First-principles data

- BiTaO4 (C2/c): r2SCAN volume 14 Å³/atom; vs measured: BiTaO4 (Pnna): volume = 13.72 Å³/atom (diffraction)
- CeAu4Si12 (Im-3): r2SCAN volume 18 Å³/atom
- cubic RhAsS (P2<sub>1</sub>3): r2SCAN volume 16 Å³/atom
- KBiS2 (R-3m): r2SCAN volume 27 Å³/atom; vs measured: volume = 27.18 Å³/atom (293 K, diffraction)
- trigonal MgSb<sub>2</sub>O<sub>6</sub> (P-31m): HSE06 volume 12 Å³/atom; vs measured: MgSb2O6 (P42/mnm): volume = 10.97 Å³/atom (diffraction)
- cubic Laves phase LuAl<sub>2</sub> (Fd-3m): r2SCAN+rVV10 volume 19 Å³/atom
- CaRhGeH (P4/nmm): r2SCAN volume 16 Å³/atom
- rock-salt ZnO: HSE06 volume 10 Å³/atom; vs measured: ZnO (P63mc): volume = 11.90 Å³/atom (293 K, diffraction)